Computed values

HSE12s gives SiH₃I (Pmn2₁) a calculated direct band gap of 4.806 eV. AM05 gives Ba2AuSb (P4/mmm) a DOS near EF (about ±0.2 eV) of 0.336 states/eV per atom and an average vF of 5.020 10⁵ m/s. PBEsol predicts that WSn₂ (I4/mcm) has a second-order elastic constant C33 of 302.3 GPa, a second-order elastic constant C44 of 76.13 GPa, a free-carrier plasma energy averaged over all directions of 3.466 eV, an in-plane Drude plasma frequency of 3.635 eV, a direction-averaged resistivity scaling figure of merit (ρ0λ) of 20.66 10⁻¹⁶ Ω m² and an ab-plane ρ × λ of 19.38 10⁻¹⁶ Ω m². When BaSe3 (P-421m) is measured, the volume is 28.15 Å³/atom (diffraction). r2SCAN predicts that BaSe₃ (Cmcm) has an atomic volume of 34.3 Å³/atom. PET-OMat-S (machine-learned potential) gives SrMg6Ga2 (P4/mmm) a ΔHf of -0.18 eV atom⁻¹. HSE06 gives MnNiCu₂ (I4/mmm) a ΔHf of -0.11 eV atom⁻¹. HSE06 predicts that GeSiC₂ (P-4m2) (8 GPa) has a calculated E_gap of 2.30 eV. HSE06 gives Cd2Ge2AsP3 (C2) (+2% uniaxial strain along [100]) an atomic volume of 23.4 Å³/atom.